Calculated properties

When lithium metagermanate (Cmc2₁) (ion: Li, by: vacancy) is calculated with the learned potential PET-MAD (on structures that it relaxed and DFT didn't), the Li vacancy migration barrier from a machine-learned potential is 0.34 eV and the MLIP migration energy for three-dimensional vacancy-mediated Li diffusion is 1.08 eV.

We ran PBE on lead(IV) fluoride (C2/c) and found that its ΔE_f is -1.8 eV atom⁻¹. Experiment gives PbF4 (I4/mmm) a formation enthalpy of -225 kcal/mol (298 K).

We ran r2SCAN on johachidolite (AlCaB₃O₇) and found that its D_calc is 3.45 g/cc and its cohesive energy per atom is 6.63 eV atom⁻¹. Experiment gives it a density of 3.44 g/cm³ (johachidolite, calculated from X-ray cell).

We ran r2SCAN on HSF (P2₁) and found that its cell volume per atom is 13 A^3/atom.

We ran PBE on Si₉C₆N₄ (Cm) and found that its net spin moment is 0.0 Bohr magnetons per atom.

When intermetallic CsPdPb (P4₂/mmc) is calculated with r2SCAN, the D_calc is 6.36 g/cc and the cohesive energy per atom is 2.78 eV atom⁻¹.

When calcium beryllium vanadium nitride (CaBeVN₃) (Cc) is calculated with r2SCAN, the ΔE_f is -1.2 eV atom⁻¹.

We ran HSE06 on magnesium fluorozirconate (Imma) and found that its theoretical VBM–CBM gap is 7.1 eV.

When magnesium tantalum hydride (MgTa₂H₄) (C2/m) is calculated with r2SCAN, the ΔE_f is -0.2 eV atom⁻¹.

When KCuH2 (Fddd) is calculated with r2SCAN, the net spin moment is 0.0 Bohr magnetons per atom.

When lanthanum manganese nitride (LaMnN₂) (Pmmn) is calculated with r2SCAN, the cell volume per atom is 13 A^3/atom.

When thallium lead chloride (Tl₂PbCl₆) (P2₁/c) is calculated with r2SCAN+rVV10, the net spin moment is 0.0 Bohr magnetons per atom.

We ran r2SCAN+U on cesium osmium tungsten oxide (CsOsWO₆) (Imma) and found that its net spin moment is 0.0 Bohr magnetons per atom.

When lithium magnesium gallium oxide (LiMg₄GaO₆) (P3₁12) is calculated with DD-r2SCANH with spin-orbit coupling, the DD-r2SCANH minimum direct gap minus fundamental gap is 0.00 eV.

We ran r2SCAN on vanadium rhenium boride (V₃Re₅B₄) (P1) and found that its D_calc is 14.10 g/cc, its energy relative to competing phases is 25 meV per atom, its cohesive energy per atom is 6.88 eV atom⁻¹ and its DOS(E_F) is 0.55 per eV per atom.

When CrV5O6 (P-1) (transition: Néel) is calculated with r2SCAN linear response, the paramagnetic Curie temperature θ_p from linear-response theory is -1566 K.

When Ce3SiCl3 (Pm-3m) is calculated with r2SCAN, the net spin moment is 0.2 Bohr magnetons per atom.

When InAlCl4 (Pnma) is calculated with G0W0@r2SCAN, before the exciton, the theoretical E_g (G0W0, no excitonic correction) is 6.51 eV.

We ran PBE on Gd3Ni2 (P-4c2) and found that its net spin moment is 0.0 Bohr magnetons per atom. In experiments on Gd3Ni2 (C2/m), the net moment is 4.2 μB/atom (at 5 K, by magnetisation, on a polycrystal).

When chromium vanadium molybdenum oxide (CrVMo₂O₆) (R3) is calculated with r2SCAN+U (remark: the magnetic order is undecided), the largest site-resolved magnetic moment is 2.46 μ_B, the magnetic polarization J is 0.00 T and the lowest energy among non-FM spin configurations, referenced to FM is -153 meV per magnetic atom.

When MnTaO2F4 (P1) is calculated with r2SCAN+U, the ΔE_f is -3.1 eV atom⁻¹.

We ran PBEsol on ordered In₀.₅Ga₀.₅Te (I4/mcm) and found that its D_calc is 6.41 g/cc and its DOS(E_F) is 0.10 per eV per atom.

We ran r2SCAN on YScO3 (Ibca) and found that its theoretical VBM–CBM gap is 4.5 eV. As measured, YScO3 (amorphous) has a band gap of 6.0 eV (film).

When TlAsF6 (Fm-3m) is calculated with HSE06, the theoretical smallest direct gap is 6.40 eV.